Computed values

revTPSS gives the (010) surface of alpha-HGaO2 [Pnma] (4.5 Å film) a computed smallest direct gap of 3.082 eV. As measured, HGaO2 (Pnma) has a band gap of 5.27 eV (film).
r²SCAN+rVV10 gives the (11-20) surface of ordered Mg0.5Cd0.5Te [R3m] (11.6 Å film) an electron affinity χ of 3.7 eV.
PBEsol gives the (10-10) surface of Hf2TaC3 [P-3m1] (11.1 Å film) an average nearest-neighbor distance ⟨dNN⟩ of 2.168 Å, a distance between the top and bottom atomic planes of the slab of 9.872 Å and a shortest interatomic distance of 2.051 Å.
PBEsol predicts that SiCO4 [C2221] has a hole effective mass (harmonic mean over directions) of 1.930 m0.
PBEsol gives NaLiTa2O6 [Cmmm] a hole effective mass (harmonic mean over directions) of 1.674 m0.
PBE predicts that VCoSi [Pnma] has a D(E) averaged from about 0.4 eV below to about 0.4 eV above EF of 0.741 states/eV per atom.
MACE-MPA-0 (machine-learned potential) predicts that TiPdSi2 [Pmc21] has a GH of 25.52 GPa and an E_VRH of 68.65 GPa.
PBEsol predicts that the neutral point defect Vac_Te (next to 2 Bi and 1 Sb) in a sheet of BiSbSeTe2 (20-atom cell) has a valence band maximum below the vacuum level of 4.8 eV.
PET-OMAD-S (machine-learned potential) predicts that HfTiSi4 [Amm2] has a lowest optical phonon frequency at Γ (imaginary shown as negative) of 152.1 cm^-1.
rVV10 predicts that a sheet of GeBi2Te4 [R-3m] (1 layer) has a cleavage energy Ecl of 0.4 J m⁻².
PBEsol gives Au3In [Pmmn] a D(E) averaged from about 0.2 eV below to about 0.2 eV above EF of 0.305 states/eV per atom.
PBEsol gives Mg3H2Cl4 [I4/mmm] an enthalpy of formation of -1.2 eV per atom.